Computed values

When a neutral tantalum vacancy (V_Ta) in TaFe4Zn in F-43m (24-atom supercell) is calculated with r2SCAN, the density of states within about 0.4 eV of the Fermi level is 0.667 states/eV per atom, the spin polarisation near the Fermi level is -20.40 %, the net spin moment of the cell is 32.84 μB and the largest spin moment on one atom is 2.410 μB. When nickel substituting for silver (Ni_Ag) in MnAu2Ag in I-4m2 (1 out of 9) is calculated with LDA, the density of states within about 0.4 eV of the Fermi level is 0.442 states/eV per atom, the spin polarisation near the Fermi level is -32.81 %, the net spin moment of the cell is 38.37 μB and the largest spin moment on one atom is 4.122 μB. We ran mBEEF on Sn2Pt3S3Se7 in P3m1 and found that its density of states within about 0.4 eV of the Fermi level is 0.103 states/eV per atom. When ZrTiNb2Ni4Si8 in I4mm is calculated with r2SCAN, the density of states within about 0.4 eV of the Fermi level is 0.601 states/eV per atom and the energy of mixing from TiNbNi2Si4 and ZrNbNi2Si4 in the P4mm structure is 12.67 meV/atom. We ran HSE06+D3(BJ) on Sb substituting for Se (site 2 of 2) in 4Hb-TaSe2 in P63/mmc (1 in 32) (remark: doubtful: the cells may differ in a second way, such as a distortion that only some of them made, so their differences needn't come from the stated change) and found that its density of states within about 0.4 eV of the Fermi level is 0.414 states/eV per atom. We ran PBEsol on palladium substituting for cobalt (Pd_Co) in CaCo2BP in I4mm (1 out of 10) and found that its density of states within about 0.4 eV of the Fermi level is 0.457 states/eV per atom. We ran LDA on L12 Fe3Ga in Pm-3m and found that its density of states within about 0.4 eV of the Fermi level is 0.810 states/eV per atom, its spin polarisation near the Fermi level is -17.23 % and its largest spin moment on one atom is 2.282 μB. Experimentally, Fe3Ga (Fm-3m) has an ordered moment of 1.7 μB (for Fe). We ran PBEsol on lithium substituting for zinc (Li_Zn) (next to 2 Sc, 2 Y and 10 Zn) in YScZn6 in P4/mmm (1 out of 24) and found that its density of states within about 0.4 eV of the Fermi level is 0.290 states/eV per atom. When cadmium substituting for zinc (Cd_Zn) in TiZnGa in P6_3/mmc (x_Cd = 16.7%) is calculated with PBEsol (remark: doubtful: the average over energy may be far from the value at the Fermi level itself, and can even change the other way), the density of states within about 0.4 eV of the Fermi level is 0.495 states/eV per atom. When Co2NiAl5 in R-3m is calculated with PBEsol, the density of states within about 0.4 eV of the Fermi level is 0.823 states/eV per atom, the spin polarisation near the Fermi level is -45.49 %, the shear modulus (Hill average) is 51.80 GPa, the Young's modulus (Hill average) is 135.2 GPa, the elastic constant C11 is 199.9 GPa and the elastic constant C12 is 92.11 GPa. When a neutral Co vacancy (site 2 of 6) in NbWMo2Co12 in Imm2 (32-atom cell) is calculated with r2SCAN (remark: doubtful), the density of states within about 0.4 eV of the Fermi level is 0.689 states/eV per atom, the spin polarisation near the Fermi level is -6.72 %, the net spin moment of the cell is 11.42 μB and the largest spin moment on one atom is 1.238 μB. When Y3InO in Pm-3m is calculated with PBEsol, the density of states within about 0.4 eV of the Fermi level is 0.583 states/eV per atom. When Ba2Pd6SiP in R-3m is calculated with HSE12s, the density of states within about 0.4 eV of the Fermi level is 0.310 states/eV per atom. We ran HSE06 on a neutral Y-on-Pd antisite in Y2PdAuAl4 in Amm2 (32-atom cell) and found that its density of states within about 0.4 eV of the Fermi level is 0.279 states/eV per atom. When Se substituting for P in BaPdCu5P2 in P4/mmm (1 in 8) is calculated with PBEsol, the density of states within about 0.4 eV of the Fermi level is 0.390 states/eV per atom. When tantalum substituting for scandium (Ta_Sc) in Sc2IrAl in Fm-3m (1 out of 16) is calculated with HSE06, the density of states within about 0.4 eV of the Fermi level is 0.267 states/eV per atom.